First-principles data

Compound	Symmetry	Case	measured	Theory	Remark	Result
AuNa<sub>4</sub>I<sub>2</sub>Cl	P2/m, no. 10	-	-	r2SCAN meta-GGA	-	m<sub>e</sub>* 0.38 m₀
In$_{2}$GaAlSb$_{3}$As	No. 1	-2% biaxial strain in the (001) plane	-	DFT (PBEsol)	without LO-TO splitting	highest phonon wavenumber at q = 0 (without LO–TO splitting) 336 cm-1
Zn<sub>2</sub>Cu<sub>2</sub>Ca<sub>3</sub>P<sub>4</sub>	P-3m1, no. 164	uniaxial strain ∥ [0001]: -1.5%	-	DFT (PBEsol)	-	E<sub>strain</sub> 1.199 meV/atom; uniaxial stress σ (positive in tension) -1.362 GPa
In<sub>4</sub>NPAs<sub>2</sub>	Amm2, no. 38	-	-	DFT (PBEsol)	-	isotropic shear modulus μ (Hill approximation) 25.93 GPa; E<sub>Hill</sub> 68.99 GPa; Poisson's ratio ν<sub>H</sub> in the Hill approximation 0.330; H<sub>V</sub> (empirical estimate) 3.916 GPa; longitudinal wave velocity of the polycrystalline aggregate 4.240 km s⁻¹; polycrystalline shear wave velocity 2.136 km s⁻¹
WAlO4	Cmmm	-2% biaxial strain in the (001) plane	-	PET-OMAD-S (machine-learned potential)	-	softest optical mode frequency at q = 0 (negative if unstable) 155.0 cm-1
Cu<sub>2</sub>TiMg	Fm-3m, no. 225	-	-	DFT-LDA	-	DOS within ~0.2 eV of E<sub>F</sub> 0.547 states/eV per atom; Fermi-surface average of v<sub>F</sub> 3.957 10⁵ m/s
NiCu<sub>2</sub>W	P4/mmm, no. 123	fixed WRu<sub>2</sub>Ni cell	-	PET-OMat-S (machine-learned potential)	without LO-TO splitting	highest phonon wavenumber at q = 0 (without LO–TO splitting) 189 cm-1
face-centered cubic palladium	-	uniaxial strain ∥ [110]: +1.2%	unstrained Pd (Fm-3m): volume = 14.71 Å³/atom (diffraction)	rSCAN	-	atomic volume 15 Å³/atom
BeNaSb	P-6m2, no. 187	-	-	AM05	-	formation energy per atom -0.1 eV atom⁻¹
InAuMg	F-43m, no. 216	-	-	r2SCAN meta-GGA	-	DOS within ~0.2 eV of E<sub>F</sub> 0.378 states/eV per atom; Fermi-surface average of v<sub>F</sub> 11.15 10⁵ m/s; polarization-averaged intraband plasma energy 7.599 eV; ⟨ρλ⟩ (orientational average) 10.05 10⁻¹⁶ Ω m²
InPtCd	F-43m, no. 216	-	-	HSE06 hybrid DFT	-	calculated bandgap energy 0.0 eV
RbLiZnS2	C2/c	+4.5% biaxial strain in the (100) plane, other dimensions held	-	HSE06 hybrid DFT	-	calculated E<sub>g</sub>^dir 3.398 eV
SnSrS<sub>3</sub>	R-3c, no. 167	-	-	DFT (PBEsol)	-	hole effective mass (harmonic mean over directions) 0.438 m₀
Ta2MoIr	Fm-3m	-	-	GW (G0W0@PBEsol)	-	DOS within ~0.2 eV of E<sub>F</sub> 0.657 states/eV per atom; Fermi-surface average of v<sub>F</sub> 4.218 10⁵ m/s
B20 manganese monogermanide	-	external pressure of 5 GPa	-	DFT (PBEsol)	-	atomic volume 12 Å³/atom
GeZr3C3Sn	Amm2	-	-	PET-MAD-S 1.6 (machine-learned potential)	without LO-TO splitting	highest phonon wavenumber at q = 0 (without LO–TO splitting) 607 cm-1